DFT results

B20 MnSi [P213], +1% uniaxial strain along [001] by MACE-MPA-0 (machine-learned potential) -> mean atomic volume 11.8 A^3/atom [experimental value: unstrained MnSi (P213): volume = 11.82 Å³/atom (diffraction)]
Nb3Ag [#129] by DFT-r2SCAN -> mean atomic volume 17.9 A^3/atom
Li2HCl [#166] by WC -> mean atomic volume 13.0 A^3/atom
ordered In0.5Al0.5P0.5As0.5 [#156], -3% strain applied along the [1-100] axis by DFT-HSE06 -> mean atomic volume 23.8 A^3/atom